Q: What does DFT-r2SCAN give for Al4O5 in Cmcm (with the lattice vectors of Fe4O5)?
A: The calculated smallest direct gap is 0.969 eV.

Q: What does DFT-PBEsol give for w-boron nitride ((10-10)-plane biaxial strain: -2%)?
A: The calculated band gap is 4.83 eV.
In experiments on unstrained BN (hexagonal, P63/mmc), the band gap is 6.4 eV (approximate).

Q: What does DFT-PBEsol give for rhombohedral iron(III) fluoride in R-3c (+2.25% shear, axes [11-20] and [1-100])?
A: The largest spin moment on one atom is 4.004 μB, the energy relative to the unstrained cell is 0.848 meV/atom and the shear stress is 0.934 GPa.
Measurements on unstrained FeF3 (rhombohedral, R-3c) find an ordered moment of 4.45 μB (for Fe, neutron diffraction).

Q: What does PET-MAD-S 1.6 (machine-learned potential) give for CuAlTi2O6 in R3 ((0001)-plane biaxial strain: -0.75%)?
A: The volume is 9.7 Å³/atom.

Q: What does DFT-PBEsol give for PbAl2HfO6 in R32?
A: The volume is 10.4 Å³/atom.

Q: What does DFT-PBEsol give for Ba8Sb4OH2 in I4/mmm (remark: doubtful)?
A: The lattice constant a is 5.134 Å.
Experiment gives it a = 5.153, c = 37.917 Å (X-ray diffraction).

Task: estimate the DFT-PBEsol result for L12 NbRu3 in Pm-3m ((001)-plane biaxial strain: -2.4%).
Answer: density 11.77 g/cm³, mean distance to the nearest neighbour 2.657 Å, shortest distance from Nb to its first shell of neighbours 2.657 Å, longest distance from Nb to its first shell of neighbours 2.728 Å and strain normal to the (001) plane 2.767 %

Task: estimate the EAM (force field) result for C15 ZrW2 (+2.25% (001) biaxial strain, out-of-plane dimension fixed).
Answer: energy relative to the unstrained cell 27.68 meV/atom and mean in-plane stress, positive in tension 10.11 GPa

Task: estimate the DFT-PBEsol result for CdTiO2Se in P4/mmm.
Answer: formation energy -1.65 eV/atom

Q: What does LDA (VWN) give for MgZn2Se3 in P3m1?
A: The calculated band gap is 1.32 eV.

Q: What does PET-OMat-S (machine-learned potential) give for SnGe4S5 in R3m?
A: The volume is 21.9 Å³/atom.

Task: estimate the PET-OMAD-S (machine-learned potential) result for NiAgAl3 in P3m1 ((0001)-plane biaxial strain: +3.6%).
Answer: volume 16.2 Å³/atom

Q: What does GLLB-SC give for AuCu2I3 in P3m1 (+2.4% uniaxial strain along [11-20], other dimensions held)?
A: The calculated smallest direct gap is 1.361 eV.

Q: What does DFT-PBE give for gamma′-Ni3Ga?
A: The density is 8.851 g/cm³, the mean distance to the nearest neighbour is 2.536 Å, the lattice constant a is 3.586 Å and the mean distance from the Ga site to its 12 nearest neighbours is 2.536 Å.
Experiment gives it a = 3.582 Å (ordered Cu3Au type).

Q: What does rev-vdW-DF2 give for SnGe3Te4 in Pm?
A: The formation energy is -0.11 eV/atom.

Task: estimate the CHGNet 0.3.0 (machine-learned potential) result for wurtzite aluminum arsenide in P63mc (+3% (0001) biaxial strain, out-of-plane dimension fixed).
Answer: energy relative to the unstrained cell 16.51 meV/atom and mean in-plane stress, positive in tension 3.390 GPa

Q: What does DFT-PBEsol give for Cd2Zn3S4Se in R3m?
A: The lowest optical phonon at the zone centre (negative if imaginary) is 33.00 cm⁻¹.

Task: estimate the MACE-MPA-0 (machine-learned potential) result for NbPtS2Se2 in Imm2.
Answer: volume 21.7 Å³/atom

Task: estimate the rVV10 result for ZrPtS4 in C2/m (+1.6% strain along the [001] axis, no transverse cell relaxation).
Answer: mean distance to the nearest neighbour 2.489 Å, shortest distance from Zr to its first shell of neighbours 2.579 Å and longest distance from Zr to its first shell of neighbours 2.612 Å

Q: What does DFT-PBE give for SnGe9 in Cm?
A: The lattice constant a is 13.73 Å, the lattice constant b is 4.142 Å, the lattice constant c is 10.14 Å, the density is 5.112 g/cm³, the mean distance to the nearest neighbour is 2.511 Å and the β of the conventional cell is 119.5 °.

Task: estimate the DFT-PBEsol result for MoNbN2 in P-6m2 (+3.38% shear, axes [0001] and [11-20]).
Answer: mean distance to the nearest neighbour 2.127 Å, shortest distance from N to its first shell of neighbours 2.110 Å and longest distance from N to its first shell of neighbours 2.212 Å

Q: What does DFT-PBE give for wurtzite BP in P63mc (-1% biaxial strain in the (0001) plane)?
A: The calculated smallest direct gap is 2.800 eV.
In experiments on BP (F-43m), the smallest direct gap is 4.25 eV (film, photo- and electroreflectance).

Task: estimate the DFT-PBEsol result for SiO2 in P6422 (-1.6% biaxial strain in the (0001) plane).
Answer: volume 13.6 Å³/atom
Experiment gives unstrained SiO2 (P6222) a volume of 13.23 Å³/atom (diffraction).

Task: estimate the DFT-PBEsol result for AlInMnNi in P4/mmm ((001)-plane biaxial strain: +2%).
Answer: density of states within about 0.2 eV of the Fermi level 0.570 states/eV per atom, spin polarisation near the Fermi level -1.48 %, largest spin moment on one atom 2.537 μB, energy relative to the unstrained cell 4.439 meV/atom and mean in-plane stress, positive in tension 2.668 GPa